Simulation summary

TlF-I, ultrathin sheet, 4 layers; LDA; theoretical smallest direct gap: 2.872 eV
Sr2TiSnO6 (space group I4/m), (100) surface, 5.7 Å film; PBE; theoretical smallest direct gap: 2.978 eV
(11-20) Al<sub>2</sub>AsBi surface (space group P3m1), 8.5 Å film; HSE06; theoretical smallest direct gap: 1.622 eV
rock-salt PbSe (space group Fm-3m), (110) surface, 4.4 Å film; GLLB-SC; theoretical smallest direct gap: 3.259 eV [lab value: bulk PbSe (rocksalt, Fm-3m): smallest direct gap = 0.29 eV (300 K, direct)]
(001) TiO<sub>2</sub> surface (space group Pnma), 13.5 Å film; PBE; theoretical smallest direct gap: 2.787 eV [lab value: bulk TiO2 (anatase, I41/amd): smallest direct gap = 3.98 eV (experiment quoted from earlier work)]
diamond (C), (110)-oriented surface, 6.3 Å film, hydrogen-capped; HSE06; theoretical smallest direct gap: 3.007 eV [lab value: bulk C (diamond, Fd-3m): smallest direct gap = 7.3 eV]
ZrPI (space group P3m1), ultrathin sheet, 1 layer; AM05; theoretical smallest direct gap: 1.863 eV
Ga3P2As (space group Cmc21), (110) surface, 7.6 Å film; HSE06@PBE; theoretical smallest direct gap: 2.649 eV
SnSSe (space group C2/m); HSE06; theoretical smallest direct gap: 1.729 eV
ordered In₀.₂₅Ga₀.₂₅Al₀.₅Sb (space group #8), (010) face, film 8.8 angstroms in thickness; r2SCAN; theoretical smallest direct gap: 1.285 eV
rutile HfO2 (space group P42/mnm), (001) surface, 8.0 Å film; HSE06@PBE; theoretical smallest direct gap: 4.812 eV [lab value: bulk HfO2 (phase not stated): smallest direct gap = 5.9 eV]
CdGeN2, (11-20) film, about 8 Å thick (on the ordered crystal's own axes), with Hg for the outermost Cd; HSEsol; theoretical smallest direct gap: 0.922 eV